Calculated properties

With DSH, we obtain for AlCd₂NaSe₄ [I4̄] (at a pressure of 2 GPa) a calculated bandgap of 3.10 eV.
With HSE06+D3(BJ), we obtain for AgAsCO [P2₁/m] an E_f of 0.07 eV per atom.
Calculations on GaSiSr [I4₁md] with r2SCAN yield a ρ(300 K) of 85.2 μΩ-cm.
With HSE06, we obtain for Zr4CdAg [P4/mmm] an E_f of -0.12 eV per atom.
Calculations on BrClSb₂Se₂ [Pm] with LDA yield a calculated bandgap of 0.69 eV.
With WC, we obtain for CsCl-type IrY a cell volume per atom of 19.5 Å^3/atom. When IrY (Pm-3m) is measured, the volume is 19.65 Å³/atom (diffraction).
Calculations on B4PAsSb2 [Amm2] with r2SCANh yield a calculated smallest direct gap of 1.341 eV.
With LDA, we obtain for CdInSbSe [R3m] (remark: doubtful: it includes the strain energy of another functional's geometry) an E_f of -0.27 eV per atom.
With r2SCAN, we obtain for NaSc2BiO6 [R3] a lowest Γ-point phonon frequency excluding acoustic modes (imaginary reported as negative) of 148.7 cm^-1, an average ε∞ of 4.460, a static refractive index n(0) averaged over directions of 2.112 and a refractive index difference ne − no of -0.082.
With PBEsol, we obtain for F₆K₂S [Fm3̄m] an average electron effective mass of 1.40 mₑ.
With vdW-DF2, we obtain for PRu₂Zn [P4/mmm] an electronic DOS in a window of about ±0.2 eV centered on the Fermi energy of 0.812 states/eV per atom and an average Fermi velocity of 3.300 10⁵ m/s.
Calculations on BT2 [Pmmn] with PBEsol yield a reciprocal of the direction-averaged inverse hole effective mass of 1.970 mₑ, a polycrystalline shear modulus in the Voigt-Reuss-Hill approximation of 38.91 GPa, a Young's modulus (Voigt–Reuss–Hill average) of 96.85 GPa, a ν_VRH of 0.245 and a polycrystalline longitudinal elastic wave velocity vl of 5.119 km/s.
With PBEsol, we obtain for CdHgS₄Zn₂ [R3m] (uniaxial [112̄0] strain of -4.5%) a calculated smallest direct gap of 0.446 eV.
Calculations on AsS₂ [C2] with optB88-vdW yield a calculated bandgap of 1.44 eV.
Calculations on Ir₄P₄Se₃Te [R3] with r2SCAN yield a cell volume per atom of 17.1 Å^3/atom.
With HSE06, we obtain for Al₄Ni₃Y [Im3̄m] (remark: doubtful: it includes the strain energy of another functional's geometry) an E_f of -0.08 eV per atom.